Computed values

Compound & Symmetry & System & experimental value & Method & Result \\
\hline
CaPd$_{3}$ & P$\bar{4}$m2 & - & - & r2SCAN & net moment 0.0 μB/atom \\
lutetium tantalate & I4$_{1}$/a & - & - & HSE06 & calculated band gap 6.0 eV \\
Li2ZrF6 & P-31m & - & volume 11.12 Å³/atom (diffraction) & r2SCAN+rVV10 & volume 11 Å³/atom \\
Zr$_{3}$AlC$_{2}$ MAX phase & - & He interstitial & - & PBEsol & binding energy of one added He atom -1.06 eV; volume that one added He atom takes up 2.8 Å³; change of the cell's net moment with one He atom added 0.00 μB \\